- Tm5Pd2Cd (I4/mcm): DFT-r2SCAN (remark: 4f moments left out) largest atom-resolved magnetic moment 0.04 Bohr magnetons, μ_0M 0.03 T, modulus of the electron spin polarization P(E_F) 1 %
- Pt3Au2 (P-3m1): DFT-r2SCAN (remark: the magnetic order is undecided) largest atom-resolved magnetic moment 0.15 Bohr magnetons, μ_0M 0.04 T, modulus of the electron spin polarization P(E_F) 10 %, energy of the lowest non-ferromagnetic order relative to the ferromagnetic state 0.7 meV per magnetic atom
- PaGeTe (P4/nmm): DFT-r2SCAN largest atom-resolved magnetic moment 0.67 Bohr magnetons, μ_0M 0.00 T, modulus of the electron spin polarization P(E_F) 0.0 %, energy of the lowest non-ferromagnetic order relative to the ferromagnetic state -11 meV per magnetic atom
- Sm3Co2Ge4 (C2/m): DFT-r2SCAN (remark: 4f moments left out) largest atom-resolved magnetic moment 1.30 Bohr magnetons, μ_0M 0.00 T, modulus of the electron spin polarization P(E_F) 0.0 %, energy of the lowest non-ferromagnetic order relative to the ferromagnetic state -36 meV per magnetic atom
- Fe3Al (Fm-3m): DFT-r2SCAN largest atom-resolved magnetic moment 2.64 Bohr magnetons, μ_0M 1.79 T, modulus of the electron spin polarization P(E_F) 70 %, energy of the lowest non-ferromagnetic order relative to the ferromagnetic state 121 meV per magnetic atom [lab value: ordered moment = 2.14 μB (ordered bcc, for Fe, Fe site with eight Fe neighbours), saturation magnetisation = 1.4 T]
- NpPd2Ge2 (I4/mmm): DFT-r2SCAN largest atom-resolved magnetic moment 3.84 Bohr magnetons, μ_0M 0.00 T, modulus of the electron spin polarization P(E_F) 0.0 %, energy of the lowest non-ferromagnetic order relative to the ferromagnetic state -18 meV per magnetic atom
- CeRh3B2 (P6/mmm): DFT-r2SCAN largest atom-resolved magnetic moment 0.88 Bohr magnetons, μ_0M 0.14 T, modulus of the electron spin polarization P(E_F) 5 %, energy of the lowest non-ferromagnetic order relative to the ferromagnetic state 0.0 meV per magnetic atom [lab value: ordered moment = 0.56 μB (CeCo3B2 type, for Ce, localized Ce 4f contribution only, polarized neutron diffraction), saturation moment per atom = 0.0617 μB (magnetization)]
- UGeTe (P21/m): DFT-r2SCAN largest atom-resolved magnetic moment 2.38 Bohr magnetons, μ_0M 0.00 T, modulus of the electron spin polarization P(E_F) 0.0 %, energy of the lowest non-ferromagnetic order relative to the ferromagnetic state -17 meV per magnetic atom [lab value: UGeTe (I4/mmm): ordered moment = 1.5 μB (for U, 4 K, neutron powder diffraction)]